| compound | symmetry | case | theory | remark | average volume per atom [A^3/atom] | lab value |
|---|---|---|---|---|---|---|
| Tl2Ga2S3Te | P3m1 | at 1.5 GPa | DFT (LDA) | - | 24.4 | - |
| Pt8Pd | I4/mmm | - | r2SCAN+D3(BJ)-ATM+SOC | - | 15.2 | - |
| HfZrCN | P-6m2 | - | DFT-PBEsol | - | 12.1 | - |
| NiSe2 | P-3m1 | -2.4% biaxial strain in the (0001) plane | r2SCAN+rVV10 | - | 17.8 | unstrained NiSe2 (Pa-3): volume = 17.65 Å³/atom (diffraction) |
| InGa2AlSb2As2 | Cm | - | DFT-r2SCAN | - | 27.2 | - |
| tetragonal copper(I) tetraiodomercurate(II) | - | -1.5% [001] uniaxial strain | TM | - | 31.5 | unstrained Cu2HgI4 (I-42m): volume = 32.45 Å³/atom (diffraction) |
| ferroelectric lithium niobate | - | at a pressure of 12 GPa | DFT-HSE06 | - | 9.7 | LiNbO3 (R3c) at ambient pressure: volume = 10.62 Å³/atom (diffraction) |
| TiRuFeGe | F-43m | -1.5% [001] uniaxial strain | DFT-HSE06 | - | 12.7 | - |
| K2TeBr4 | I4/mmm | - | DFT-r2SCAN | - | 36.2 | - |
| CoPt3Al4 | R3 | at 3 GPa | EAM (force field) | - | 14.5 | - |
| RbSnAlF6 | P1 | - | PET-MAD-S 1.6 (machine-learned potential) | doubtful | 15.6 | - |
| CaYCu4 | F-43m | - | MACE-MPA-0 (machine-learned potential) | - | 17.5 | - |
| Ga5N3O3 | Pmm2 | - | MS0 | - | 12.3 | - |
| LiZn2ScSe4 | I-42m | at 0.5 GPa | PET-OMat-S (machine-learned potential) | - | 24.8 | - |
| SnPb | P4/mmm | - | DFT (LDA) | - | 27.4 | - |
| ScNi5 | F-43m | under biaxial strain of -0.8% in the (111) plane | DFT (LDA) | - | 11.4 | unstrained ScNi5 (P6/mmm): volume = 12.34 Å³/atom (diffraction) |
| Sn5GeSi3C | Cm | under biaxial strain of -3% in the (001) plane | HSE12 | - | 23.7 | - |
| KBaBi | F-43m | - | PET-OMat-S+D3(BJ) (machine-learned potential) | - | 47.6 | - |
| La5ScRh2Zn4 | I4mm | - | HISS+SOC | - | 24.5 | - |
| TiSnS4 | Cm | - | rVV10 | - | 21.9 | - |
| Ir4Sb3AsTe4 | Cm | - | DFT-r2SCAN | - | 22.6 | - |
| YVIr2Al | I-4m2 | - | DFT-PBEsol | - | 17.5 | - |
| Cs2CdGeCl6 | Fm-3m | - | PET-MAD-S 1.6 (machine-learned potential) | - | 29.4 | - |
| HfSnO4 | I4_1/amd | - | DFT-r2SCAN | - | 12.9 | - |